When tetragonal Cs2NiBrCl6 (space group No. 139) is calculated with r2SCAN+U+rVV10, the cell volume per atom is 29.2 Å^3/atom.
When hexagonal DyV6Sn6 (space group No. 191) is calculated with r²SCAN, the cell volume per atom is 18.4 Å^3/atom.
When La3Ag2Ga (space group P-3m1) is calculated with r²SCAN, the cell volume per atom is 27.6 Å^3/atom.
When tetragonal SrScCu2 (space group No. 123) is calculated with r²SCAN, the cell volume per atom is 21.2 Å^3/atom.
Experimentally, C6H13Cl2NO5 (P21) has a volume of 9.63 Å³/atom (293 K, diffraction). When C6H13Cl2NO5 (space group P21) is calculated with r2SCAN+rVV10, the cell volume per atom is 9.1 Å^3/atom.
We ran r²SCAN on triclinic ZnInF4 (space group No. 1) and found that its cell volume per atom is 12.4 Å^3/atom.
When PdSeS (space group C2/m) is calculated with r²SCAN, the cell volume per atom is 20.6 Å^3/atom.
When monoclinic ScMgHfZr3 (space group No. 11) is calculated with r²SCAN, the cell volume per atom is 23.5 Å^3/atom.
We ran r²SCAN on rhombohedral CsBrF2 (space group No. 166) and found that its cell volume per atom is 31.0 Å^3/atom.
We ran r²SCAN on hexagonal Ti3ZnC2 (space group No. 194) and found that its cell volume per atom is 12.6 Å^3/atom.
When monoclinic La2CuPdO6 (space group No. 14) is calculated with r2SCAN+U, the cell volume per atom is 12.4 Å^3/atom.
We ran r²SCAN on monoclinic Na2PbRhF8 (space group No. 10) and found that its cell volume per atom is 14.9 Å^3/atom.
In the lab, YAuIn (P-62m) shows a volume of 22.24 Å³/atom (diffraction). We ran r²SCAN on YAuIn (space group P-62m) and found that its cell volume per atom is 22.8 Å^3/atom.
When tetragonal Pd9Pt2Au (space group No. 123) is calculated with r²SCAN, the cell volume per atom is 15.2 Å^3/atom.
We ran r²SCAN on tetragonal Ti2RuPd (space group No. 123) and found that its cell volume per atom is 15.0 Å^3/atom.
We ran r²SCAN on Ag2HgSnF8 (space group P2/m) and found that its cell volume per atom is 16.2 Å^3/atom.